Computed values

We ran LDA on B20 CoSi (space group P2_13) and found that its lattice constant a is 4.350 Å. Experimentally, CoSi (P213) has a = 4.433 Å (single crystal, X-ray diffraction).

We ran SCAN on Mo2BC (space group Cmcm) and found that its lattice constant a is 3.088 Å, its cell length b is 17.417 Å and its c-axis lattice parameter is 3.055 Å.

We ran PBE0 on NaV2O4 (space group C2/c) and found that its lattice constant a is 11.848 Å, its cell length b is 5.793 Å, its c-axis lattice parameter is 5.040 Å and its crystallographic angle β is 107.23 degrees.

When FeB-type MnB is calculated with HSE06, the lattice constant a is 5.875 Å, the cell length b is 2.956 Å and the c-axis lattice parameter is 4.297 Å. Experimentally, it has a = 5.58, b = 2.98, c = 4.15 Å (room-temperature XRD, on the paper's own axes).

We ran PBE on monazite-type SrCrO4 and found that its lattice constant a is 6.820 Å, its cell length b is 7.494 Å, its c-axis lattice parameter is 8.685 Å and its crystallographic angle β is 126.11 degrees. Experiment gives it a = 7.065, b = 7.376, c = 6.741 Å (monazite-type, P21/n setting, powder XRD, on the paper's own axes).

We ran vdW-DF-cx on Na3Sn2ClF6 (space group R-3c) and found that its lattice constant a is 5.773 Å and its c-axis lattice parameter is 43.164 Å. In the lab, it shows a = 5.741, c = 43.503 Å (296 K, X-ray diffraction).

When B20 PtAl (space group P2_13) is calculated with PBEsol, the lattice constant a is 4.868 Å. Experimentally, PtAl (P213) has a = 4.866 Å (FeSi type).

When Hg3AsS4Cl (space group P6_3mc) is calculated with r2SCAN, the lattice constant a is 7.520 Å. Measurements on it find a = 7.451, c = 9.003 Å (hexagonal).

When SbTeI (space group C2/m) is calculated with HSE06+D3, the lattice constant a is 13.403 Å, the cell length b is 4.167 Å, the c-axis lattice parameter is 8.977 Å and the crystallographic angle β is 128.61 degrees. When SbTeI (C2/m) is measured, a = 13.698, b = 4.229, c = 9.191 Å (monoclinic, single crystal, single-crystal XRD, on the paper's own axes).

When EuZnGeS4 (space group Fddd) is calculated with r2SCANh, the lattice constant a is 12.181 Å, the cell length b is 20.591 Å and the c-axis lattice parameter is 20.642 Å. As measured, it has a = 12.234, b = 20.398, c = 20.682 Å (296 K, diffraction, on the paper's own axes).

We ran vdW-DF3-opt2 on barite-type SrSO4 and found that its lattice constant a is 8.347 Å, its cell length b is 5.337 Å and its c-axis lattice parameter is 6.868 Å. In the lab, it shows a = 8.36 Å (synchrotron powder XRD, on the paper's own axes).

We ran PBE on NiO (space group Fm-3m) and found that its lattice constant a is 4.192 Å. Experiment gives it a = 4.177 Å (298 K).

When cubic Cu3N is calculated with PBE0, the lattice constant a is 3.819 Å. As measured, it has a = 3.81 Å (D0_9).

We ran r2SCAN0 on rhombohedral TiF3 (space group R-3c) and found that its lattice constant a is 5.367 Å and its c-axis lattice parameter is 13.727 Å. When it is measured, a = 5.426, c = 13.634 Å (VF3 type).

When Sr2YTaO6 (space group P21/c) is calculated with HSE06, the lattice constant a is 5.796 Å, the cell length b is 5.878 Å, the c-axis lattice parameter is 10.057 Å and the crystallographic angle β is 125.00 degrees.

We ran BLYP on GdRh2 (space group Fd-3m) and found that its lattice constant a is 7.699 Å. Experiment gives GdRh2 (Fd-3m) a = 7.514 Å (MgCu2 type, Gd-rich sample).

We ran r2SCAN+D3 on delta-MoN (space group P6_3mc) and found that its lattice constant a is 5.714 Å and its c-axis lattice parameter is 5.625 Å. In the lab, it shows a = 5.737, c = 5.619 Å (diffraction).

We ran r2SCAN on L12 TaRh3 (space group Pm-3m) and found that its lattice constant a is 3.867 Å. In experiments on it, a = 3.86 Å (L1_2).

When Cs2HgSn3Se8 (space group P2_12_12_1) is calculated with HSEsol, the lattice constant a is 7.967 Å, the cell length b is 12.799 Å and the c-axis lattice parameter is 18.494 Å. When it is measured, a = 7.92, b = 12.666, c = 18.538 Å (293 K, diffraction, on the paper's own axes).

When rhombohedral CsGeCl3 is calculated with r2SCAN0, the lattice constant a is 7.772 Å and the c-axis lattice parameter is 9.402 Å.

When TiAu2 (space group I4/mmm) is calculated with HSE06, the lattice constant a is 3.427 Å and the c-axis lattice parameter is 8.662 Å. Measurements on it find a = 3.419 Å.

We ran HSE06 on antifluorite Na2Te and found that its lattice constant a is 7.279 Å. Experimentally, it has a = 7.31 Å (fluorite, X-ray diffraction).

We ran r2SCAN on FeB-type TiSi (space group Pnma) and found that its lattice constant a is 6.520 Å and its c-axis lattice parameter is 4.997 Å. Experimentally, it has a = 6.55, b = 3.64, c = 4.99 Å (published cell of synthetic TiSi, on the paper's own axes).

We ran optB86b-vdW on K2FeGe3Se8 (space group P21) and found that its lattice constant a is 7.407 Å, its cell length b is 12.160 Å, its c-axis lattice parameter is 17.578 Å and its crystallographic angle β is 96.50 degrees.

We ran r2SCAN0 on α-As (remark: it relaxed far from the starting structure) and found that its lattice constant a is 3.560 Å and its c-axis lattice parameter is 15.578 Å. Experiment gives As (R-3m) a = 3.76, c = 10.555 Å (arsenic structure, 299 K, X-ray diffraction).

When Eu3Sb4S9 (space group Pnma) is calculated with r2SCAN0, the lattice constant a is 16.562 Å, the cell length b is 3.955 Å and the c-axis lattice parameter is 24.262 Å. Experimentally, it has a = 16.495, b = 4.031, c = 23.843 Å (diffraction, on the paper's own axes).

When Bi2O2Se (space group I4/mmm) is calculated with r2SCAN+rVV10, the lattice constant a is 3.878 Å and the c-axis lattice parameter is 12.192 Å. Experiment gives it a = 3.88, c = 12.16 Å (tetragonal layered).

We ran B3LYP on RhSn2 (space group I4/mcm) and found that its lattice constant a is 6.561 Å and its c-axis lattice parameter is 5.744 Å. As measured, RhSn2 (I4/mcm) has a = 6.41, c = 5.65 Å (CuAl2 type (C16)).

When bcc Na is calculated with revPBE+D3, the lattice constant a is 4.072 Å. In experiments on it, a = 4.23 Å (bcc, near the 23 K bcc-hcp transformation).

We ran PBE+D3 on RbClO3 (space group R3m) and found that its lattice constant a is 6.087 Å and its c-axis lattice parameter is 8.414 Å. As measured, it has a = 6.089, c = 8.174 Å.

We ran vdW-DF2 on alpha-ZrPt and found that its lattice constant a is 3.574 Å, its cell length b is 10.671 Å and its c-axis lattice parameter is 4.379 Å.

We ran HSE06 on bertrandite Be4Si2O7(OH)2 and found that its lattice constant a is 8.722 Å, its cell length b is 15.313 Å and its c-axis lattice parameter is 4.572 Å. Experimentally, it has a = 8.713, b = 15.268, c = 4.568 Å (diffraction, on the paper's own axes).